Computed values

When C15 HfZn2 (Fd-3m) ((001) biaxial strain, ε_∥ = +1.6%, ε_⊥ = 0) is calculated with revPBE, the calculated bandgap is 0.00 eV. In experiments on unstrained HfZn2 (cubic Laves, MgCu2 type, Fd-3m), the band gap is 0 eV (a metal, no gap).

We ran DFT-PBE on alpha-cesium hydrogen fluoride (I4/mcm) and found that its calculated bandgap is 6.51 eV.

We ran DFT (LDA) on Ge2C (I41/amd) and found that its calculated bandgap is 0.00 eV.

When MgBeSe2 (P3m1) is calculated with DFT-HSE06, the calculated bandgap is 3.68 eV.

When NaTaN2 (R-3m) is calculated with BLYP, the calculated bandgap is 1.36 eV.

We ran DFT-HSE06 on MgZnO2 (P4/mmm) ((110) biaxial strain, ε = +2.4%) and found that its calculated bandgap is 3.23 eV. Measurements on MgZnO2 (alloy, P63mc) find a band gap of 4.5 eV (film).

When NaTlSe2 (R-3m) is calculated with r²SCAN+rVV10, the calculated bandgap is 0.37 eV.

When SrZn2Sb2 (P-3m1) is calculated with DFT-PBEsol, the calculated bandgap is 0.00 eV. Measurements on SrZn2Sb2 (P-3m1) find a band gap of 0.27 eV (polycrystal, thermal gap from the Seebeck maximum).

We ran r²SCAN+rVV10 on HfSnO4 (I41md) and found that its calculated bandgap is 2.92 eV.

We ran DFT-HSE06 on rhombohedral tetraaluminium tricarbide (uniaxial strain ε = +1.6% along [0001]) and found that its calculated bandgap is 2.16 eV. Experimentally, unstrained Al4C3 (R-3m) has a band gap of 3.0 eV (approximate value).

We ran DFT (LDA) on tiemannite (mercury(II) selenide) and found that its calculated bandgap is 0.00 eV. Experiment gives it a band gap of 0.0 eV (zero-gap material).

When fluorite-type AuGa2 ((001) biaxial strain, ε_∥ = +3%, ε_⊥ = 0) is calculated with LDA (VWN), the calculated bandgap is 0.00 eV. As measured, unstrained AuGa2 (CaF2 type, Fm-3m) has a band gap of 0 eV (a metal, no gap).

When wurtzite boron monophosphide (at 1.5 gigapascals) is calculated with DFT-HSE06, the calculated bandgap is 1.63 eV. Measurements on BP (sphalerite) at ambient pressure find a band gap of 2.1 eV (298 K, approximate).

We ran SCAN on AlAg (P4/nmm) and found that its calculated bandgap is 0.00 eV.

We ran PBE0 on zinc-blende gallium(III) antimonide (uniaxial strain ε = +2.25% along [111]) and found that its calculated bandgap is 1.34 eV. In experiments on unstrained GaSb (zinc-blende, F-43m), the band gap is 0.68 eV (direct).

When zinc-blende GaAs (F-43m) (+1.2% biaxial strain in the (001) plane) is calculated with HSE03, the calculated bandgap is 1.04 eV. Experiment gives unstrained GaAs (cubic, F-43m) a band gap of 1.4 eV (298 K).

We ran PBE0@PBE on fluorite calcium difluoride ((001) biaxial strain, ε = +1.5%) and found that its calculated bandgap is 10.09 eV. Measurements on unstrained CaF2 (fluorite, Fm-3m) find a band gap of 12.0 eV.

We ran revPBE on RbN2 (I4/mmm) (fixed RbO2 cell) and found that its calculated bandgap is 0.00 eV.

We ran DFT-HSE06 on BeZnS2 (P-4m2) and found that its calculated bandgap is 4.08 eV.

When zinc monoxide (F-43m) (at 15 gigapascals) is calculated with GLLB-SC, the calculated bandgap is 2.33 eV. Experiment gives ZnO (zinc blende, F-43m) at ambient pressure a band gap of 3.27 eV.

When MoPt2-type WPt2 is calculated with DFT (LDA), the calculated bandgap is 0.00 eV.

When lanthanum hexaboride (Pm-3m) is calculated with PW91, the calculated bandgap is 0.00 eV.

We ran GW (G₀W₀@PBE) on lithium fluoride (Fm-3m) and found that its calculated bandgap is 13.72 eV. Experimentally, LiF (Fm-3m) has a band gap of 13.6 eV (NaCl structure).

When rock-salt hafnium(IV) carbide ((110) biaxial strain, ε = +0.5%) is calculated with DFT-PBEsol, the calculated bandgap is 0.00 eV.